DFT results

| Formula | Space group | Case | Functional | Remark | Result | expt. |
|---|---|---|---|---|---|---|
| AgP2(001) surface | P21/c, monoclinic | 14.5 Å thick film | PET-OMat-S (machine-learned potential) | - | surface energy σ 0.85 J/m² | - |
| InGaAl2N4(100) surface | I-4, tetragonal | 11.5 Å thick film | GGA-PBE | - | surface energy σ 2.42 J/m² | - |
| Ti2Pt2SiGe | P-4m2, tetragonal | - | r²SCANh | doubtful: it includes the strain energy of another functional's geometry | excess enthalpy over a mechanical mixture of F-43m TiPtGe and F-43m TiPtSi -0.949 meV per atom | - |
| HfTaAlC | P-3m1, trigonal | neutral Ta-on-Al antisite (Ta_Al), 32-atom supercell, elemental reference states | GGA-PBE | doubtful | formation energy 1.57 eV | - |
| neighborite (NaMgF3) | - | (001) facet, 8.0 Å thick film | PBEsol+D3(BJ) | - | electron affinity (EA) 2.10 eV | - |
| ordered Sn0.5Ge0.5O2 | Pmn21, orthorhombic | - | rSCAN | - | computed largest Eg near the Fermi energy 1.636 eV; computed HOMO-LUMO energy gap ΔEHL 1.636 eV | - |
| fcc Au | - | - | PET-OMAD-S (machine-learned potential) | - | volume per atom 16.9 Å^3/atom | volume 16.88 Å³/atom (293 K, diffraction) |
| ordered PbSe0.8Te0.2(100) surface | C2/m, monoclinic | 12.6 Å thick film | GGA-PBE | doubtful: it includes the strain energy of another functional's geometry | surface energy σ 0.35 J/m² | - |
| InGaAs2 | Pmn21 | (100) surface, 4.2 Å film | GGA-PBEsol | - | mean nearest-neighbor separation 2.457 Å; separation of the film's two opposite outermost atomic planes 2.693 Å; separation of the closest pair of atoms 2.402 Å | - |
| Mg3ScAg4 | Im-3m, cubic | - | PET-MAD-S 1.6 (machine-learned potential) | - | volume per atom 18.7 Å^3/atom | - |
| Cs2CdCl2F2 | I4/mmm, tetragonal | - | SevenNet-l3i5 (machine-learned potential) | - | volume per atom 30.9 Å^3/atom | - |
| InGaO3(0001) surface | R-3, rhombohedral | 14.0 Å thick film | PBE+D3 | - | computed VBM–CBM gap 1.94 eV | bulk InGaO3 (β-Ga2O3 type, C2/m): band gap 3.3 eV (approximate) |